Simulation summary

Q: What does PBE0 give for rock-salt CaS [Fm-3m] (remark: without LO-TO splitting)?
A: The ω_max(Γ) is 226 cm⁻¹.
Experimentally, CaS (Fm-3m) has a highest zone-centre phonon of 229 cm⁻¹ (single crystal, infrared reflection).

Task: estimate the PBEsol result for BN [F-43m, No. 216] (remark: without LO-TO splitting).
Answer: ω_max(Γ) 1047 cm⁻¹
As measured, it has a highest zone-centre phonon of 1054 cm⁻¹.

Q: What does LDA give for Be [P6₃/mmc, No. 194] (remark: without LO-TO splitting)?
A: The ω_max(Γ) is 715 cm⁻¹.

Q: What does r²SCAN+D3 give for rhombohedral Bi₂Te₃ [R-3m, No. 166] (remark: without LO-TO splitting)?
A: The ω_max(Γ) is 146 cm⁻¹.
Experiment gives it a highest zone-centre phonon of 134 cm⁻¹ (single crystal, 298 K, A1g Raman mode, bulk, Raman spectroscopy).

Task: estimate the SCAN result for 1T-VSe2 [P-3m1] (remark: without LO-TO splitting).
Answer: ω_max(Γ) 314 cm⁻¹

Task: estimate the r²SCAN+D3 result for rock-salt PbTe [Fm-3m] (remark: without LO-TO splitting).
Answer: ω_max(Γ) 32 cm⁻¹
Experimentally, it has a highest zone-centre phonon of 25.81 cm⁻¹ (rocksalt, single crystal, 100 K, inelastic neutron scattering).

Q: What does PBE+D3 give for YAG (Y₃Al₅O₁₂) [Ia-3d, No. 230] (remark: without LO-TO splitting)?
A: The ω_max(Γ) is 847 cm⁻¹.
When Y3Al5O12 (Ia-3d) is measured, the highest zone-centre phonon is 857 cm⁻¹ (garnet, powder, 300 K, Raman spectroscopy).

Q: What does r²SCANh give for CoSb3 [Im-3] (remark: without LO-TO splitting)?
A: The ω_max(Γ) is 276 cm⁻¹.
Experimentally, it has a highest zone-centre phonon of 275 cm⁻¹ (skutterudite, infrared-active Fu mode, far-infrared reflection).

Task: estimate the PET-MAD, harmonic, on a structure that the potential relaxed and DFT didn't result for fluorite CaF₂ (remark: without LO-TO splitting).
Answer: ω_max(Γ) 317 cm⁻¹
When it is measured, the highest zone-centre phonon is 320 cm⁻¹ (fluorite, Raman spectroscopy).

Task: estimate the PBE+U result for zircon LuVO₄ (remark: without LO-TO splitting).
Answer: ω_max(Γ) 882 cm⁻¹
When it is measured, the highest zone-centre phonon is 900 cm⁻¹ (single crystal, polarized micro-Raman spectroscopy).

Q: What does r2SCAN give for Ta₂AlC MAX phase (remark: without LO-TO splitting)?
A: The ω_max(Γ) is 667 cm⁻¹.

Task: estimate the HSE06 result for CsCl-type TlBr [Pm-3m, No. 221] (remark: too near zero to be told from an imaginary frequency; without LO-TO splitting).
Answer: ω_max(Γ) 20 cm⁻¹
In the lab, it shows a zone-centre TO phonon of 43 cm⁻¹ (infrared reflectivity oscillator fit).